First-principles data

compound & symmetry & system & experiment & theory & result \\
\hline
CuGaSiSe4 & I-4 & - & - & r²SCAN+rVV10 & shear modulus 29.5 GPa; Young's modulus 74.8 GPa \\
LaRhP & I$\bar{4}$m2 & - & - & DFT (PBE) & formation energy -1.09 eV per atom \\
CaCu$_{2}$S$_{2}$ & P$\bar{3}$m1 & - & - & hybrid DFT (HSE06) & computed least direct gap 2.38 eV; density 4.39 g/cm³; energy above competing phases -7 meV/atom \\
Ir2HfLiH6 & Fm-3m & - & - & DFT (r2SCAN) & computed band gap 0.00 eV \\
MgMoO$_{4}$ (magnesium molybdate) & F$\bar{4}$3m & - & MgMoO4 (C2/m): optical gap 4.97 eV (the energy at which the edge's Urbach tails converge, from 100 to 500 K, by optical absorption, on a single crystal) & hybrid DFT (HSE06) & computed least direct gap 6.31 eV; density 1.98 g/cm³; energy above competing phases -24 meV/atom \\
TiCrGe & P$\bar{6}$2m & ISPIN = 1 & - & DFT (r2SCAN) & bulk modulus 178 GPa \\
Li$_{2}$ZnSiS$_{4}$ & Pc & - & - & r²SCAN+rVV10 & formation energy -1.17 eV per atom \\
Au$_{3}$I$_{2}$Br & C2/m & - & - & optB86b-vdW & formation energy 0.03 eV per atom \\
LuRuO$_{4}$ & P2$_{1}$/c & - & - & hybrid DFT (HSE06) & computed least direct gap 1.58 eV \\
Tl$_{4}$(OCN)Cl$_{3}$ & R3m & - & - & DFT (r2SCAN) & density 5.69 g/cm³; energy above competing phases 71 meV/atom; cohesive energy 3.63 eV/atom \\
RbCdCl3 & P4/mmm & - & RbCdCl3 (Pnma): volume 26.90 Å³/atom (diffraction) & r²SCAN+rVV10 & volume 26.5 Å³ per atom \\
LaPd$_{6}$Pb & Fm$\bar{3}$m & - & - & DFT (r2SCAN) & computed band gap 0.00 eV \\
Li$_{3}$ZnGe & R3m & - & - & DFT (r2SCAN) & shear modulus 37.4 GPa; Young's modulus 87 GPa \\
LiGaVO$_{4}$ & C2 & - & - & DFT (r2SCAN) & density 4.48 g/cm³; cohesive energy 5.26 eV/atom \\
CsCuPdF$_{5}$ & Imma & - & - & DFT (r2SCAN) & magnetic moment 0.00 μB per atom \\
KLiGeF6 & R3 & - & - & HSEsol & formation energy -2.89 eV per atom \\
Ti2AlB6 & R-3m & - & - & DFT (PBE) & density 4.06 g/cm³; cohesive energy 6.42 eV/atom; states at Fermi level 0.20 per eV per atom \\
LiMnSe$_{2}$ & R3m & - & - & DFT (r2SCAN) & magnetic moment 1.00 μB per atom \\
La2YCl9 & P63 & - & - & DFT (r2SCAN) & volume 31.3 Å³ per atom \\
Ba2HfTiSe6 & P3m1 & - & - & HSEsol & computed band gap 0.00 eV \\
MgGa$_{2}$Te$_{4}$ & I$\bar{4}$ & - & - & hybrid DFT (HSE06) & computed least direct gap 2.43 eV \\
KVMoO$_{6}$ & Cm & - & - & G₀W₀@r²SCAN & computed excess of the least direct gap over the band gap by G0W0, before the exciton 0.04 eV \\
KB3O5 & Cc & - & - & DFT (PBE) & magnetic moment 0.00 μB per atom \\
CsV$_{3}$Sn$_{4}$Sb & P6/mmm & - & - & DFT (r2SCAN) & density 5.77 g/cm³; energy above competing phases 66 meV/atom; cohesive energy 3.55 eV/atom; states at Fermi level 0.48 per eV per atom \\